At the r²SCAN level, ordered Ge0.5Si0.5C (space group P-4m2) (under biaxial strain of +3% in the (001) plane) shows a lattice constant a of 3.251 Å, a lattice constant c of 4.366 Å, a density of 4.488 g/cm³, a mean distance to the nearest neighbour of 1.941 Å, a shortest distance from Ge to its first shell of neighbours of 1.995 Å and a longest distance from Ge to its first shell of neighbours of 1.995 Å.
According to r²SCAN, PdNiGe (space group P4/nmm) has a lattice constant a of 3.609 Å, a lattice constant c of 6.217 Å, a density of 9.752 g/cm³ and a mean distance to the nearest neighbour of 2.392 Å. Measurements on PdNiGe (P4/nmm) find a = 3.595, c = 6.272 Å (PbFCl type, X-ray diffraction) and a density of 9.74 g/cm³ (PbFCl type, X-ray density, X-ray diffraction).
According to HSE06, chalcopyrite ZnSnAs2 (space group I-42d) (-1% biaxial strain in the (001) plane) has a lattice constant a of 5.825 Å, a lattice constant c of 11.90 Å, a density of 5.492 g/cm³, a mean distance to the nearest neighbour of 2.508 Å, a shortest distance from Sn to its first shell of neighbours of 2.611 Å and a longest distance from Sn to its first shell of neighbours of 2.611 Å. Experimentally, unstrained ZnSnAs2 (I-42d) has a = 5.852 Å and a density of 5.53 g/cm³ (298 K, pycnometry).
At the PBEsol level, Mg2YSnN (space group P4/mmm) shows a lattice constant a of 4.391 Å, a lattice constant c of 4.714 Å, a density of 4.937 g/cm³ and a mean distance to the nearest neighbour of 2.410 Å.
At the HSE06 level, CoSb2-type iridium dinitride (-1.2% axial strain in the [010] direction) shows a lattice constant a of 4.810 Å, a lattice constant b of 4.813 Å, a lattice constant c of 4.851 Å, a density of 13.70 g/cm³, a mean distance to the nearest neighbour of 1.611 Å and a shortest distance from Ir to its first shell of neighbours of 2.009 Å.
According to HSE06, Al2GaB2P5 (space group Cm) has a lattice constant a of 19.03 Å, a lattice constant b of 3.561 Å, a lattice constant c of 5.057 Å, a density of 3.016 g/cm³, a mean distance to the nearest neighbour of 2.116 Å and a β of the conventional cell of 105.3 °.
At the r²SCAN level, ordered Ta0.5Nb0.5W0.5Mo0.5 (space group I4/mmm) (under biaxial strain of -1% in the (001) plane) shows a lattice constant a of 4.509 Å, a lattice constant c of 13.01 Å, a density of 13.90 g/cm³, a mean distance to the nearest neighbour of 2.775 Å, a shortest distance from W to its first shell of neighbours of 2.780 Å and a longest distance from W to its first shell of neighbours of 2.790 Å. When unstrained Ta0.5Nb0.5W0.5Mo0.5 (bcc, Im-3m) is measured, the density is 13.7 g/cm³.
At the r²SCAN level, Ni3In2Bi (space group P-6m2) shows a lattice constant a of 5.315 Å, a lattice constant c of 4.362 Å, a density of 9.567 g/cm³ and a mean distance to the nearest neighbour of 2.640 Å.
At the r²SCAN level, MgCd2SeTe2 (space group Cm) (pressure: 4 GPa) shows a lattice constant a of 14.55 Å, a lattice constant b of 4.408 Å, a lattice constant c of 6.179 Å, a density of 5.394 g/cm³, a mean distance to the nearest neighbour of 2.607 Å and a shortest distance from Mg to its first shell of neighbours of 2.495 Å.
At the HSE06 level, BeIn2SnAs2P2 (space group C2) (pressure: 3 GPa) shows a lattice constant a of 12.77 Å, a lattice constant b of 5.650 Å, a lattice constant c of 5.647 Å, a density of 5.163 g/cm³, a mean distance to the nearest neighbour of 2.321 Å and a shortest distance from As to its first shell of neighbours of 2.264 Å.
According to r2SCAN+D3(BJ), lithium fluorosulfate (space group C2/m) (under biaxial strain of -1.5% in the (001) plane) has a lattice constant a of 8.315 Å, a lattice constant b of 7.363 Å, a lattice constant c of 4.727 Å, a density of 2.434 g/cm³, a mean distance to the nearest neighbour of 1.535 Å and a shortest distance from F to its first shell of neighbours of 1.570 Å. When LiSO3F (C2/m) is measured, a = 8.54, b = 7.62, c = 4.98 Å (crystal structure determination, on the paper's own axes).
According to PBEsol, PtNi5 (space group P-6m2) (under biaxial strain of -1.5% in the (0001) plane) has a lattice constant a of 2.527 Å, a lattice constant c of 12.27 Å, a density of 11.96 g/cm³, a mean distance to the nearest neighbour of 2.454 Å, a shortest distance from Pt to its first shell of neighbours of 2.527 Å and a longest distance from Pt to its first shell of neighbours of 2.656 Å.
At the r²SCAN level, WMoSiGe3 (space group Cm) shows a lattice constant a of 8.737 Å, a lattice constant b of 3.291 Å, a lattice constant c of 6.593 Å, a density of 9.947 g/cm³, a mean distance to the nearest neighbour of 2.633 Å and a β of the conventional cell of 112.2 °.
At the HSE06 level, tetragonal AGS shows a lattice constant a of 5.770 Å, a density of 4.609 g/cm³, a mean distance to the nearest neighbour of 2.361 Å, a shortest distance from Ag to its first shell of neighbours of 2.570 Å and a longest distance from Ag to its first shell of neighbours of 2.570 Å. In the lab, AgGaS2 (I-42d) shows a = 5.755, c = 10.28 Å (chalcopyrite, 298 K) and a density of 4.72 g/cm³ (chalcopyrite, X-ray).
According to r²SCAN, Ge3Sn6C (space group R3m) (pressure: 6 GPa) has a lattice constant a of 4.115 Å, a lattice constant c of 51.51 Å, a density of 6.214 g/cm³, a mean distance to the nearest neighbour of 2.441 Å, a shortest distance from C to its first shell of neighbours of 2.155 Å and a longest distance from C to its first shell of neighbours of 2.155 Å.
At the HSE06 level, cubic cuprous nitride (+1.5% axial strain in the [111] direction) shows a lattice constant a of 3.822 Å, a density of 6.089 g/cm³, a mean distance to the nearest neighbour of 1.911 Å, a shortest distance from N to its first shell of neighbours of 1.911 Å, a longest distance from N to its first shell of neighbours of 1.911 Å and a mean transverse strain of -0.608 %. Measurements on unstrained Cu3N (D0_9, Pm-3m) find a = 3.81 Å. Measurements on unstrained Cu3N (Pm-3m) find a density of 5.84 g/cm³ (298 K).